At the DFT (PBEsol) level, Cs4HfGeCl12 (space group R-3m) shows an enthalpy of formation of -1.81 eV/atom.
At the PET-MAD-S 1.6 (machine-learned potential) level, Mg3SeTe2 (space group Imm2) shows a V/N of 31.1 Å3/atom.
According to DFT (PBE), cubic titanium(IV) oxide (space group Fm-3m) has a calculated minimum direct band gap of 1.865 eV. Measurements on TiO2 (anatase, I41/amd) find a smallest direct gap of 3.98 eV (experiment quoted from earlier work).
According to DFT (PBEsol), In2Sb2AlP5 (space group Cm) (on the lattice of In2Ga2AlP5) has a mean density of states in a window of roughly ±0.2 eV centred on EF of 0.412 states/eV per atom.
According to DFT (PBEsol), GaVC2 (space group P3m1) (+3% uniaxial strain along [0001]) has a length of lattice vector a of 3.353 Å, a c-axis lattice parameter of 9.624 Å, a mass density of 5.129 g/cc, an average distance from each atom to its closest neighbor of 1.932 Å, a shortest Ga–X distance (X in the first shell) of 1.978 Å and a longest Ga bond length in the first coordination shell of 2.074 Å.
At the PET-MAD-S 1.6 (machine-learned potential) level, SrW6O18 (space group P6/mmm) shows a frequency of the lowest Γ-point optical mode (negative values denote imaginary frequencies) of -122.3 cm-1.
At the WC level, Ni6SbS2 (space group I4mm) shows a calculated band-gap energy of 0.00 eV.
According to GW (G₀W₀@PBEsol), antifluorite dilithium telluride (at 4 GPa) has a calculated band-gap energy of 3.36 eV.
At the MACE-MPA-0 (machine-learned potential) level, rock-salt rubidium hydride (space group Fm-3m) shows a V/N of 26.9 Å3/atom. Experiment gives RbH (Fm-3m) a volume of 27.35 Å³/atom (298 K, diffraction).
According to DFT (PBEsol), Pb2HfSnO6 (space group P4mm) has an enthalpy of formation of -2.08 eV/atom.
At the DFT (PBE) level, Sn4S3Se3Te2 (space group Pm) (on the lattice of Pt4S3Se3Te2) shows a mean density of states in a window of roughly ±0.4 eV centred on EF of 0.278 states/eV per atom.
According to CHGNet 0.3.0 (machine-learned potential), MgZnAl4O8 (space group F-43m) has a V/N of 9.7 Å3/atom.
According to DFT (r2SCAN), Ni2GeSi (space group P2_1) has an enthalpy of formation of -0.20 eV/atom.
According to DFT (r2SCAN), Ti3VSi4 (space group Pm) (at 20 GPa) has a mean density of states in a window of roughly ±0.2 eV centred on EF of 0.440 states/eV per atom.
At the DFT (PBE) level, GeSb2Se2Te2 (space group I-4m2) shows an enthalpy of formation of -0.06 eV/atom.
According to SevenNet-0 (machine-learned potential), FeCoPdNi (space group Pmmm) has an arithmetic mean of the Voigt and Reuss shear moduli of 48.93 GPa, a VRH Young's modulus of 131.4 GPa, a Poisson's ratio (Voigt–Reuss–Hill average) of 0.343, a polycrystalline longitudinal elastic wave velocity vl of 4.652 km s⁻¹, a polycrystalline transverse sound velocity of 2.273 km s⁻¹ and a θD from elastic constants of 329.6 K.